Computed values

[revPBE] Li2CdPb (Fm-3m) (remark: without LO-TO splitting): top zone-centre optical mode = 264 1/cm
[DFT (LDA)] AlCNi3 (Pm-3m): average volume per atom = 10.1 A^3/atom
[PET-MAD-S 1.6+D3(BJ) (machine-learned potential)] elpasolite Cs2LiYCl6 (Fm-3m), at 1.5 GPa: average volume per atom = 26.7 A^3/atom; vs measured: Cs2LiYCl6 (Fm-3m) at ambient pressure: volume = 28.82 Å³/atom (diffraction)
[HSE06@PBE] ordered Ga0.75Al0.25As (Amm2), -4.5% uniaxial strain along [001], other dimensions held: theoretical band gap = 1.28 eV; vs measured: Ga0.75Al0.25As (alloy, F-43m): band gap = 1.81 eV (film, 300 K, direct, reflectivity)